Calculated properties

Formula, Symmetry, System, Method, Remark, Result, lab value
NaLiTa2O6, R3, -1.5% uniaxial strain along [0001], GGA-PBE, -, theoretical energy gap 3.34 eV, -
AgYSTe, Pmm2, -, WC, -, theoretical energy gap 0.21 eV, -
ordered MgS0.25Se0.75, P-6m2, -, r²SCAN, without LO-TO splitting, highest-frequency Γ mode without LO–TO splitting 290 cm^-1, -
Sc5AlN6, C2/m, "-1.5% biaxial strain in the (001) plane, other dimensions held", GGA-PBEsol, -, average distance from each atom to its closest neighbor 2.155 Å; minimum first-shell distance around N 2.095 Å; largest N–ligand distance in the first coordination shell 2.239 Å, -
Au3Al2GaS6, Cm, -, revPBE, -, theoretical energy gap 0.00 eV, -
marcasite-type osmium diphosphide, -, "under uniaxial strain of +1.6% in the [010] direction, other dimensions fixed", r²SCAN, -, strain energy 6.625 meV/atom; tension-positive uniaxial stress 8.747 GPa, -
ordered BaZr0.5Ti0.5O3, Amm2, (001)-plane biaxial strain: -3%, GGA-PBE, -, hole effective mass (harmonic mean over directions) 1.444 m_e, -
B2 NbRu, Pm-3m, -, PET-MAD-S 1.6 (machine-learned potential), -, average volume per atom 15.9 Å³/atom, volume 16.14 Å³/atom (diffraction)
ScSnSbTe4, -, two-dimensional crystal, HSE, "doubtful: the step to a band edge, which was taken from another method's bands, may not hold here", theoretical minimum vertical band gap 0.652 eV, -
Li2TlPb, Fm-3m, on the lattice of Li2CdPb, GGA-PBE, -, "average distance from each atom to its closest neighbor 2.969 Å; ⟨dNN⟩ (Tl site, 8-fold coordination) 2.969 Å", -
SiC (silicon carbide), P3m1, -, GGA-PBEsol, -, average volume per atom 10.4 Å³/atom, SiC (R3m): volume 10.33 Å³/atom (diffraction)
Cd6SSe2Te3, Cm, -2.25% biaxial strain in the (001) plane, HSE06@PBE, -, theoretical minimum vertical band gap 0.903 eV, -
KTiSe2, R3m, -3% biaxial strain in the (0001) plane, GGA-PBEsol, -, electronic density of states near the Fermi level (within about 0.2 eV) 0.641 states/eV per atom; mean Fermi speed 2.992 10⁵ m/s; maximum spin magnetic moment on a single atom 0.000 μB; strain energy 8.458 meV/atom; avg. in-plane stress (+ = tension) -1.984 GPa, -
In6ZrBa, P4/mmm, "under uniaxial strain of +2% in the [001] direction, other dimensions fixed", PET-MAD-S 1.6 (machine-learned potential), -, strain energy 2.558 meV/atom; tension-positive uniaxial stress 1.561 GPa, -
Sn2S3Se, P3m1, -, DFT-LDA, -, average volume per atom 22.2 Å³/atom, -
Sn4C3Ge, P3m1, (11-20)-plane biaxial strain: -3.6%, rev-vdW-DF2, -, strain along the (11-20) plane normal 3.454 %, -
CoTaSi2, Pmmm, -, PET-OMat-S (machine-learned potential), -, lowest Γ-point phonon frequency excluding acoustic modes (imaginary reported as negative) -97.03 cm^-1, -
In3Ni2Pd, R3m, at 4 GPa, MACE-MPA-0 (machine-learned potential), -, average volume per atom 18.3 Å³/atom, -
NiBa2SbO6, Fm-3m, -, PBE+U, -, average volume per atom 14.1 Å³/atom, -
ZnK3H5, I4/mcm, (100)-plane biaxial strain: +1.5%, PBE+D3(BJ), -, theoretical energy gap 3.71 eV, -
CoNi2Si6, Immm, -, GGA-PBE, -, E_f -0.42 eV per atom, -
ZrOS (zirconium oxysulfide), F-43m, -, HSE, -, theoretical energy gap 2.24 eV, -
SnGaB2, R-3m, at 7.5 GPa, r²SCAN, -, average volume per atom 12.8 Å³/atom, -
ordered Ga0.5Al0.5N, P3m1, -, GGA-PBEsol, -, lowest Γ-point phonon frequency excluding acoustic modes (imaginary reported as negative) 181.3 cm^-1; ⟨ε∞⟩ 5.130; static refractive index n(0) averaged over directions 2.265; ne − no 0.040, "Ga0.5Al0.5N (alloy, P63mc): electronic permittivity 4.4 (film, in the basal plane, infrared ellipsometry)"
Zr4CSb4, I4/mmm, -, GGA-PBEsol, -, E_f 0.03 eV per atom, -
chalcopyrite lithium indium diselenide, -, -, GGA-PBEsol, -, "mass density 4.479 g/cc; average distance from each atom to its closest neighbor 2.551 Å; a 5.964 Å; c lattice constant 11.66 Å; ⟨dNN⟩ (Li site, 4-fold coordination) 2.538 Å", "a = 5.807, c = 11.81 Å (powder); LiInSe2 (orthorhombic, Pna21): density 4.47 g/cm³"
ordered Sn0.5Ge0.5HfO3, -, "two-dimensional crystal, biaxial in-plane strain ε = +1%", r²SCAN, -, electron effective mass 1.11 m_e, -
BiNaF2Br2, P4mm, (001)-plane biaxial strain: +1%, SevenNet-l3i5 (machine-learned potential), -, lowest Γ-point phonon frequency excluding acoustic modes (imaginary reported as negative) -33.31 cm^-1, -
MoHfN2, P-6m2, -, WC, -, lowest Γ-point phonon frequency excluding acoustic modes (imaginary reported as negative) 113.0 cm^-1, -
Si2CO6, C2, -, HSE06@PBE, -, theoretical energy gap 8.45 eV, -
CoRu5, P-3m1, (0001)-plane biaxial strain: -3%, MACE-MPA-0 (machine-learned potential), -, average volume per atom 12.9 Å³/atom, -
Mo4S3O5, -, two-dimensional crystal, PET-OMat-S (machine-learned potential), without LO-TO splitting, highest-frequency Γ mode without LO–TO splitting 621 cm^-1, -